Calculated properties

cubic CsSnCl3 (Pm-3m)
functional: PBE+SOC
calculated direct gap Eg,dir: 0.675 eV
experiment: optical gap = 2.83 eV (at room temperature, by diffuse reflectance, on a powder)